Calculations on Ti incorporated on the Mo sublattice (Ti_Mo) in Bi1 Mo6 Se8 [R-3, rhombohedral] (1 in 12) with PET-MAD-S 1.6 (machine-learned potential) (remark: doubtful: the cells may differ in a second way, such as a distortion that only some of them made, so their differences needn't come from the stated change) yield a substitution energy of -1.21 eV.
Calculations on Nb1 Ni1 P2 [P63/mmc, hexagonal] with DFT (PBEsol) yield a volume of 13.7 Å³/atom. Experimentally, Nb1 Ni1 P2 (Pnma) has a volume of 13.78 Å³/atom (diffraction).
With r2SCAN meta-GGA, we obtain for Mg1 Pt2 Y1 [Fm-3m, cubic] a density of states within about 0.2 eV of the Fermi level of 0.459 states/eV per atom and a mean Fermi velocity of 8.004 10⁵ m/s.
With DFT (PBEsol), we obtain for Ti2GaC MAX phase (11-20) (6.1 Å film) a work function of 3.25 eV.